* ScInN2 [P3m1], Pb substituting for In (site 1 of 3), 1 in 9: PBE0 computed gap between filled and empty levels 0.000 eV
* cubic MgZnGa$_{4}$O$_{8}$ [F$\bar{4}$3m]: DFT (PBE) volume 10.8 Å³ per atom
* monoclinic GeSi$_{2}$N$_{4}$(010) [P2$_{1}$/m], t$_{film}$ = 4.5 Å: HSE06@PBE ionization energy 6.77 eV
* In$_{4}$TeS$_{3}$, 2D sheet: r2SCAN+D3(BJ) (remark: doubtful) electron affinity 4.20 eV
* monoclinic MnReGe$_{2}$(001) [P2$_{1}$], t$_{film}$ = 14.4 Å: DFT (PBEsol) magnetic moment 0.42 μB per atom
* monoclinic Ta$_{2}$PdSe$_{6}$ [C2/m], 2D sheet, 2L: optB88-vdW work function 5.15 eV
* tetragonal LaAuAl$_{3}$(100) [I4mm], t$_{film}$ = 8.7 Å: vdW-DF-cx computed band gap 0.00 eV; vs measured: bulk LaAuAl3 (I4mm): band gap = 0 eV (a metal, no gap)
* WMoN2 [Cm]: DFT (PBE) density of states within about 0.4 eV of the Fermi level 0.457 states/eV per atom
* monoclinic Hf$_{6}$C$_{5}$ [C2/m], carbon-site boron (B$_{C}$) (site 3 of 3), site fraction 1/15: DFT (PBEsol) substitution energy 1.29 eV
* trigonal CoPtNi [P3m1], platinum-site iridium (Ir$_{Pt}$), site fraction 1/9: DFT (PBE) density of states within about 0.4 eV of the Fermi level 1.202 states/eV per atom, spin polarisation near the Fermi level -64.13 %, net spin moment of the cell 24.96 μB, largest spin moment on one atom 1.902 μB
* rhombohedral Zr$_{3}$Sn$_{3}$N$_{8}$ [R$\bar{3}$m], neutral zirconium vacancy (V$_{Zr}$) (6-fold site), simulation box of 28 atoms: r2SCAN meta-GGA net spin moment of the cell 4.001 μB, largest spin moment on one atom 0.401 μB
* cubic MnSe(001) [Fm$\bar{3}$m], t$_{film}$ = 7.7 Å: DFT-LDA work function 4.36 eV
* 1T-HfSe$_{2}$ [P$\bar{3}$m1], 2D sheet, 4L: HSE06@PBE electron affinity 4.75 eV
* InGaAs2 [Pmn21], (100) surface, 12.4 Å film: DFT (PBEsol) surface energy 0.49 J/m²
* orthorhombic Sn$_{2}$Si$_{3}$CGe$_{4}$ [Imm2], germanium-site bismuth (Bi$_{Ge}$) (site 1 of 4), x_Bi = 12.5%: PBE+D3 density of states within about 0.4 eV of the Fermi level 0.150 states/eV per atom
* orthorhombic SiGe(001) [Pnma], hydrogen-terminated film, 6.8 Å thick: DFT (PBE) ionization energy 4.56 eV